rhombohedral Pd2In in R3m by HSE06 → K_0 112 GPa
monoclinic NiPSe3 in C2/m, under biaxial strain of +3.6% in the (001) plane by r²SCAN+rVV10 (remark: not the ground state) → largest local spin magnetic moment μ_spin 1.392 μB, energy relative to the unstrained structure 25.84 meV per atom, avg. in-plane stress (+ = tension) 5.002 GPa
monoclinic Ca2N2F in C2/c, under biaxial strain of -1% in the (001) plane by r2SCAN (remark: without LO-TO splitting) → highest-frequency Γ mode without LO–TO splitting 1259 1/cm
cubic Ag3VTe4 in P-43m by PET-MAD-S 1.6 (machine-learned potential) → formation energy -0.19 eV/atom
orthorhombic Zr3PdAu5Al3 in Imm2 by PET-OMat-S (machine-learned potential) → volume per atom 18.1 Å^3/atom
zinc-blende SiC, under biaxial strain of -0.5% in the (111) plane by MACE-MPA-0 (machine-learned potential) → volume per atom 10.5 Å^3/atom; vs experiment: unstrained SiC (F-43m): volume = 10.35 Å³/atom (diffraction)
triclinic IBrCl2 in P-1, at 2 GPa by r²SCAN+D4 → volume per atom 28.2 Å^3/atom
orthorhombic Pb2MgSe2Te in Immm by r2SCAN → volume per atom 28.2 Å^3/atom
monoclinic ordered Rb0.5K0.5IO3 in Pm by optB86b-vdW → volume per atom 17.6 Å^3/atom
tetragonal Hf2Ru in P4/mmm by LDA+SOC → DOS within ~0.2 eV of E_F 0.702 states/eV per atom
tetragonal Ti2AgCu in P4mm by PET-MAD-S 1.6 (machine-learned potential) (remark: without LO-TO splitting) → highest-frequency Γ mode without LO–TO splitting 305 1/cm
orthorhombic Ca4PdPtAu2P4 in Imm2 by rev-vdW-DF2 (remark: doubtful) → DOS within ~0.4 eV of E_F 0.288 states/eV per atom
cubic NbVMo2 in Fm-3m by PET-OMAD-S (machine-learned potential) → K_0 207 GPa
orthorhombic LaFe2C2 in Fmmm by LDA → computed E_g 0.00 eV
cubic TiTaW2 in F-43m by r2SCAN → volume per atom 16.4 Å^3/atom
orthorhombic Cs2VI3F in Immm, uniaxially strained by +2% along [010] by r2SCAN (remark: without LO-TO splitting) → highest-frequency Γ mode without LO–TO splitting 272 1/cm
monoclinic ordered Ba0.125Sr0.875Sn2 in Pm by HSE03 → volume per atom 33.8 Å^3/atom
orthorhombic Be2PN3 in Cmc21, uniaxially strained by +0.75% along [001] by HSE06+BSE → n at 589 nm including e–h interaction 2.184
NaLi7O4 in Imm2 by HSE06 → volume per atom 10.1 Å^3/atom
hexagonal PtS2 in P63mc by r²SCAN+D3(BJ) (remark: doubtful: two programs disagree under rVV10) → κ_ph ∥ c at room temperature 3.425 W/(m K); vs experiment: PtS2 (P-3m1): thermal conductivity = 85.6 W/(m K) (film, 4 nm, in the basal plane, 295 K, optothermal Raman)
AuGaSSe in R3m by r²SCAN+D3(BJ) → minimum optical phonon frequency ω_min at the Γ point (imaginary modes negative) 19.43 1/cm
trigonal Ca2GeSe3 in P-3m1 by HSE06 → formation energy -1.48 eV/atom
tetragonal Sr2Cu in I4/mmm by HSE06 → K_0 18 GPa
cubic Mo6PtAg in Pm-3 by r2SCAN → formation energy 0.16 eV/atom